formula	symmetry	case	method	remark	result	measured
mercuric sulfide	P3221, no. 154	-	PET-OMAD-S (machine-learned potential)	-	mean atomic volume 23 Å³/atom	volume 23.55 Å³/atom (diffraction)
HfZrSnSe6	P3m1, no. 156	-	GLLB-SC	-	calculated lowest direct bandgap 1.453 eV	-
ordered Hf0.25Ti0.75O2	Immm, no. 71	-	r2SCAN	-	a-axis length 6.051 Å; lattice parameter b 6.561 Å; lattice parameter c 6.613 Å; density ρ 5.694 g/cm^3; ⟨dNN⟩ 1.962 Å	-
CuGaSe2	Pmn21	-	PBE+rVV10L	-	calculated energy band gap 0.0 eV	CuGaSe2 (chalcopyrite, I-42d): band gap 1.68 eV (300 K)
CsAgCoF4	P21/c, no. 14	-	r2SCAN	-	largest local magnetic moment (spin contribution) 2.700 μ_B	-
BiSbTe3	R3m, no. 160	+1.5% uniaxial strain along [11-20], other dimensions held	PBE+D3(BJ)	-	⟨dNN⟩ 3.065 Å; distance from antimony to the closest atom in its first coordination shell 3.013 Å; distance from Sb to its farthest first-shell neighbor 3.177 Å	-
CsCl-type HfOs	-	+1% biaxial strain in the (111) plane	rev-vdW-DF2	without LO-TO splitting	highest phonon wavenumber at q = 0 (without LO–TO splitting) 158 cm^-1	-
Al5InP6	P31m, no. 157	-	optB88-vdW	-	directionally averaged hole effective mass (harmonic mean) 0.404 m_0	-
In3GaSe3S	P3m1, no. 156	-0.5% biaxial strain in the (0001) plane	PBE0@PBE	-	calculated lowest direct bandgap 1.826 eV	-
CSi7	R3, no. 146	-1% uniaxial strain along [11-20]	MACE-MPA-0 (machine-learned potential)	-	mean atomic volume 16 Å³/atom	-
ordered Ta1.5Nb0.5C	P21/m, no. 11	-	PBEsol	-	N(E) within ~0.4 eV of EF 0.336 states/eV per atom; total-energy difference E − E(ordered P2/m) -0.074 meV/atom	-
HfZrSi2O8	Amm2, no. 38	-	PBEsol	-	me* 0.39 m_0	-
lead metasilicate	Pm-3m, no. 221	-	PBE	-	wavenumber of the lowest-lying optical phonon at the Brillouin zone centre (negative if imaginary) 114.0 cm^-1; average electronic part of the relative permittivity 5.944; long-wavelength refractive index n∞ averaged over polarisation directions 2.438; double refraction (ne − no) 0.000	PbSiO3 (alamosite, P2/c): size of the birefringence 0.021 (single crystal, at 589 nm); PbSiO3 (monoclinic): refractive index 1.961 (at 589 nm, anisotropic crystal)
paraelectric LN	R-3c, no. 167	-	MACE-MPA-0 (machine-learned potential)	-	mean atomic volume 11 Å³/atom	volume 10.29 Å³/atom (diffraction)
ordered Sn0.5Ge0.5C7	Amm2, no. 38	-	SevenNet-0 (machine-learned potential)	-	ΔEf 0.8 eV atom⁻¹	-
ordered Mg0.2Zn0.8O	P63mc, no. 186	-	rigid-ion Morse (force field)	-	GH 37.28 GPa; VRH Young's modulus 102.9 GPa; total energy with respect to the P3m1 configuration with 20% unlike-atom pairs -0.003 meV/atom; νH 0.381; longitudinal wave velocity of the polycrystalline aggregate 6.105 km/s; S-wave velocity of the polycrystalline material 2.681 km/s	-
tetragonal rutile stannic oxide	-	-	PBEsol	-	relative energy vs. the C2221 polymorph -452.5 meV/atom	-
Pb5Ge3O8	Cm, no. 8	-2% biaxial strain in the (010) plane	rev-vdW-DF2	-	strain energy Es 2.924 meV/atom; ⟨σ∥⟩ (tension positive) -1.310 GPa	-
SrPtSb	P-6m2	+1.5% biaxial strain in the (0001) plane, other dimensions held	PET-OMat-S (machine-learned potential)	-	strain energy Es 7.788 meV/atom; ⟨σ∥⟩ (tension positive) 2.926 GPa	-
ordered Nb0.5Ta0.5Co2	F-43m, no. 216	-	PBEsol	-	mean atomic volume 12 Å³/atom	-
TiTaNb2N4	P3m1, no. 156	-	PET-MAD-S 1.6 (machine-learned potential)	-	wavenumber of the lowest-lying optical phonon at the Brillouin zone centre (negative if imaginary) 111.4 cm^-1	-
GeZr2O6	C222, no. 21	on the lattice of GeTi2O6	PBE	-	me* 0.64 m_0	-
VW3	Cmmm	+1.6% biaxial strain in the (010) plane	PBEsol	-	N(E) within ~0.2 eV of EF 0.481 states/eV per atom; mean Fermi velocity ⟨vF⟩ 6.050 10⁵ m/s; strain energy Es 10.30 meV/atom; ⟨σ∥⟩ (tension positive) 6.762 GPa	-
Sc2RuBiO6	R3, no. 146	-	PBEsol	doubtful: the smearing may have much effect on the result	magnetization M 0.1 Bohr magnetons per atom	-